compound  space group  system  theory  remark  computed bandgap energy [eV]  experimental value
Fe$_{3}$SnSi  R3m  +2% (0001) biaxial strain  GGA-PBE  -  0.0  -
ordered Si$_{0.5}$Ge$_{0.5}$  P3m1  -  GGA-PBE  -  0.5  Si0.5Ge0.5 (alloy, amorphous): optical gap = 1.45 eV (film, hydrogenated a-Si,Ge:H, about 50 at.% Ge, glow discharge, Tauc plot)
ordered Ta$_{0.125}$Nb$_{0.875}$N  Pmm2  uniaxial [010] strain of +1.5%  GGA-PBEsol  -  0.0  -
LaScBr$_{4}$Cl$_{2}$  Pm  uniaxial [001] strain of -0.75%  PW91  doubtful: the cell may not be fully relaxed  2.4  -
Cs2PbF6  Fm-3m  -  GGA-PBE  -  3.9  -
WMo$_{3}$Se$_{3}$S$_{3}$Te$_{2}$  Pm  +3% (001) biaxial strain  GW (G₀W₀@PBE)  -  0.6  -
Ti$_{4}$CN  I-4m2  under biaxial strain of +1% in the (001) plane, other dimensions fixed  rev-vdW-DF2  -  0.0  -
ordered AlP$_{0.875}$As$_{0.125}$  R3  -  GGA-PBEsol  -  0.9  -
sinoite (disilicon dinitride oxide)  -  -1.5% (001) biaxial strain  HSE06@PBE  -  6.7  -
SnSe (tin selenide)  -  free-standing 2D crystal  r²SCAN  -  1.2  -
1T-hafnium diselenide  P-3m1  uniaxial [11-20] strain of -1%  r2SCAN+rVV10  -  0.7  unstrained HfSe2 (1T octahedral layered, P-3m1): band gap = 1.13 eV
AlB$_{7}$N$_{8}$  Cm  pressure: 4 GPa  PBE+D3(BJ)  -  1.6  -
baddeleyite-type titanium dioxide  -  -  HSE06+D3(BJ)-ATM  -  3.9  TiO2 (phase not stated): band gap = 3.0 eV (bulk)
wurtzite boron nitride  -  -  DFT-LDA  -  4.9  BN (phase not stated): band gap = 6.4 eV (300 K, indirect)
Sr$_{2}$PbNbO$_{6}$  P4/mmm  same cell size and shape as Sr$_{2}$TiNbO$_{6}$  GGA-PBEsol  -  0.0  -
ordered Ge$_{0.5}$Si$_{0.5}$O$_{2}$  P2$_{1}$  -  r2SCAN0  -  7.5  -
BAlN$_{2}$  P3m1  -  WC  -  4.1  -
NiGeSTe  R3m  -  GGA-PBEsol  -  0.0  -
ordered GaP$_{0.75}$As$_{0.25}$  P3m1  -  WC  -  0.8  GaP0.75As0.25 (alloy, F-43m): band gap = 2.12 eV (300 K, indirect, single-crystal epitaxial film, optical measurement)
In$_{2}$GaAlO$_{6}$  Cm  +0.5% (100) biaxial strain  GGA-PBE  -  1.6  -
Ti$_{4}$AlN$_{3}$  P6$_{3}$/mmc  -1% (0001) biaxial strain  GGA-PBEsol  -  0.0  unstrained Ti4AlN3 (P63/mmc): band gap = 0 eV (a metal, no gap)
Cs$_{2}$BaZrS$_{4}$  P-3m1  -  GGA-PBE  -  0.0  -
MgSiN$_{2}$ (magnesium silicon nitride)  R3m  -  GW (G₀W₀@PBE)  -  3.1  MgSiN2 (Pna21): band gap = 5.6 eV (X-ray emission and absorption)
TaWS$_{4}$  -  free-standing 2D crystal, uniaxially strained in-plane by +2.25%, normal to a shortest lattice vector  GGA-PBEsol  -  0.0  -